When NiC₂N₂SeS in Cm, no. 8 (+1.5% uniaxial strain along [010]) is calculated with r2SCAN+rVV10, the volume is 16.6 Å3/atom.

We ran PET-MAD-S 1.6+D3(BJ) (machine-learned potential) on RaAl2Br6 in R3 and found that its volume is 35.4 Å3/atom.

We ran HSE on ZrCo₂P₂ in P3̄m1, no. 164 and found that its volume is 13.6 Å3/atom.

When B₆Sb₅P in P31m, no. 157 is calculated with r²SCAN, the volume is 16.8 Å3/atom.

We ran GGA-PBEsol on SiSn in Imm2, no. 44 (at 1 GPa) and found that its volume is 27.8 Å3/atom.

We ran HSE on Ta₂Ti₃VC₃ in P3m1, no. 156 and found that its volume is 12.8 Å3/atom.

We ran GGA-PBEsol on MnFe2Ni in I4/mmm (remark: doubtful) and found that its volume is 10.7 Å3/atom.

We ran GGA-PBEsol on Ba2LaNbO6 in R-3 (-1.6% biaxial strain in the (0001) plane) and found that its volume is 15.6 Å3/atom. Experiment gives unstrained Ba2LaNbO6 (C2/m) a volume of 16.10 Å³/atom (diffraction).

When Mg5SeTe4 in I-4m2 (-2% biaxial strain in the (001) plane) is calculated with r²SCAN, the volume is 31.7 Å3/atom.

When NaLiMgS₂ in P3m1, no. 156 is calculated with PBEsol+D3(BJ), the volume is 18.3 Å3/atom.

We ran r²SCAN on Cu₂Sn₂As₃Sb in C2, no. 5 and found that its volume is 25.1 Å3/atom.

We ran rev-vdW-DF2 on HfZrS₄ in P3̄m1, no. 164 (+0.75% biaxial strain in the (0001) plane) and found that its volume is 22.6 Å3/atom.

When kesterite CZTSe is calculated with PET-OMat-S (machine-learned potential), the volume is 23.9 Å3/atom. In experiments on Cu2ZnSnSe4 (I-42m), the volume is 22.93 Å³/atom (diffraction).

We ran GGA-PBEsol on CaMg₂NAs in P4/mmm, no. 123 and found that its volume is 16.9 Å3/atom.

When MgLu3O in Pmmm is calculated with r²SCAN, the volume is 21.3 Å3/atom.

When MoAl in Cm, no. 8 is calculated with r²SCAN, the volume is 15.2 Å3/atom.

When Ir₄Ga₃Zn in P4/mmm, no. 123 is calculated with PET-OMat-S (machine-learned potential), the volume is 14.2 Å3/atom.

When AuIn₂ in P4/mmm, no. 123 is calculated with r²SCAN, the volume is 23.2 Å3/atom. In the lab, AuIn2 (Fm-3m) shows a volume of 22.91 Å³/atom (diffraction).

We ran GGA-PBEsol on Cd₆S₂Se₃Te in P3m1, no. 156 and found that its volume is 27.9 Å3/atom.

When MgCu₂GeTe₃Se in Cm, no. 8 is calculated with r²SCAN, the volume is 26.9 Å3/atom.

We ran N12 on PtIrNi₂Si₂ in P3m1, no. 156 (remark: doubtful: it relaxed to a cell whose proportions differ from the given one's by over 8%) and found that its volume is 12.6 Å3/atom.

When Hf₂NbSb in P4/mmm, no. 123 is calculated with TPSS, the volume is 20.4 Å3/atom.

We ran HSE06+D3(BJ) on Sr2GeI6 in R-3m and found that its volume is 39.6 Å3/atom.

We ran PET-OMat-S (machine-learned potential) on CuAu-ordered AlGaN₂ in P4̄m2, no. 115 (1 + 1 superlattice) and found that its volume is 11.2 Å3/atom.